[an estimate of Ce³⁺'s light (PBEsol ΔSCF and a learned potential's force constants, scaled to measurement)] Al2CaSiO6 (space group No. 14): estimated E_em (Ce³⁺, 5d→4f) = 3.27 eV
[an estimate of Ce³⁺'s light (r2SCAN+U ΔSCF and a learned potential's force constants, scaled to measurement)] Gd10Lu3Sc3O24 (gadolinium lutetium scandium oxide) (space group No. 2): estimated E_em (Ce³⁺, 5d→4f) = 2.83 eV